Calculated properties

compound	symmetry	measured	functional	atomic volume [Å³ per atom]
LaReO4(CO3)	No. 45	-	r²SCAN+rVV10	16.1
TiNb4S4 (titanium niobium sulfide)	No. 87	-	r2SCAN	17.1
CuMnTeO6	C2	-	r²SCAN+U	10.7
InMo6Se2S6	No. 148	-	r2SCAN	19.2
La3Th2Ti2N8 (lanthanum thorium titanium nitride)	No. 12	-	r2SCAN	15.4
AgAlSnS4	I-4	-	HSE06	24.4
brookite TiO2	Pbca	volume 10.72 Å³/atom (diffraction)	r2SCAN	10.7
La2IrTa3O12	P-1	-	r²SCANh	13.5
BaBeSiO2F4	No. 4	-	r2SCAN	14.2
AlTi15O32 (aluminum titanium oxide)	No. 119	-	HSE06	11.2
NaY3Sc4Si3Te	No. 129	-	r2SCAN	24.1
TaTe4 (tantalum telluride)	No. 124	TaTe4 (P4cc): volume 28.89 Å³/atom (diffraction)	r²SCAN+rVV10	29.4